| formula | symmetry | functional | remark | atomic volume [A^3/atom] | experimental value |
|---|---|---|---|---|---|
| beta-Na2S2 | - | BEEF-vdW | - | 22.7 | Na2S2 (R-3m): volume 26.23 Å³/atom (diffraction) |
| orthorhombic Ag2CrO4 | Pnma | revPBE+D3 | D3 may have made this false | 13.9 | volume 13.99 Å³/atom (diffraction) |
| Sm2O3 | C2/m | SCAN | - | 14.8 | volume 14.97 Å³/atom (diffraction) |
| alpha-BaZn2As2 | Pnma | r2SCAN+rVV10 | - | 22.8 | volume 23.19 Å³/atom (diffraction) |
| CsBiGeS4 | P21/c | B3LYP | - | 33.8 | volume 28.72 Å³/atom (153 K, diffraction) |
| CaC2-type LuC2 | I4/mmm | r2SCAN+rVV10 | - | 12.6 | - |
| RbAg2SbS4 | P3221 | PBE | - | 27.7 | volume 26.49 Å³/atom (diffraction) |
| alpha-quartz-type GaAsO4 | P3121 | rev-vdW-DF2 | - | 13.8 | volume 13.61 Å³/atom (173 K, diffraction) |
| AlB2-type MgB2 | P6/mmm | LDA | - | 9.2 | volume 9.68 Å³/atom (diffraction) |
| body-centered orthorhombic BeH2 | - | r2SCAN+rVV10 | - | 7.7 | volume 8.09 Å³/atom (diffraction) |
| orthorhombic CsPbI2Br | Pnma | r2SCAN+D3 | - | 44.9 | CsPbI2Br (P21/m): volume 48.16 Å³/atom (295 K, diffraction) |
| tetragonal ErAu2 | I4/mmm | BLYP | - | 22.1 | volume 19.94 Å³/atom (diffraction) |